Calculated properties

| Crystal | Space group | Theory | Remark | Result | measured |
|---|---|---|---|---|---|
| AlTe | P63/mmc | DFT-HSE06 | - | theoretical direct gap E_g^dir 2.41 eV | - |
| BaMnF5 | P212121 | DFT-HSE06 | - | theoretical direct gap E_g^dir 3.76 eV; theoretical band gap including spin-orbit coupling 3.75 eV | - |
| CdGa2SnAs4 | I-42m | DFT-HSE06 | - | theoretical direct gap E_g^dir 0.63 eV; theoretical band gap including spin-orbit coupling 0.51 eV | - |
| thorium nitride chloride | R-3m | DFT-HSE06 | - | theoretical direct gap E_g^dir 3.03 eV; theoretical band gap including spin-orbit coupling 2.97 eV | ThNCl (P4/nmm): band gap 3.79 eV (UV-vis diffuse reflectance) |
| Bi11MnF36 | C2 | r2SCAN0 | - | theoretical direct gap E_g^dir 5.24 eV; mass density 8.22 g/cc; formation energy ΔE_cp relative to the most competing phases 33 meV per atom | - |
| Gd3FeO6 | Cmc21 | DFT-HSE06 | - | theoretical direct gap E_g^dir 4.49 eV | - |
| SmPO4 | P21/c | DFT-HSE06 | 4f levels left out | theoretical direct gap E_g^dir 7.64 eV | - |
| Cu2HgSiSe3S | Cm | DFT-HSE06 | - | theoretical direct gap E_g^dir 1.14 eV; theoretical band gap including spin-orbit coupling 1.10 eV; mass density 5.91 g/cc; formation energy ΔE_cp relative to the most competing phases 9 meV per atom | - |
| Ba3Ir(CN)3 | P63/m | DFT-HSE06 | - | theoretical direct gap E_g^dir 1.72 eV; theoretical band gap including spin-orbit coupling 1.15 eV | - |
| paraguanajuatite (bismuth selenide) | - | DFT-HSE06 | - | theoretical direct gap E_g^dir 0.68 eV | band gap 0.27 eV (tetradymite, 298 K) |
| YZnAsO | P4/nmm | DFT-HSE06 | - | theoretical direct gap E_g^dir 1.81 eV | band gap 1.9 eV (optical) |
| RaAl2O4 | P6322 | DFT-HSE06 | - | theoretical direct gap E_g^dir 5.54 eV | - |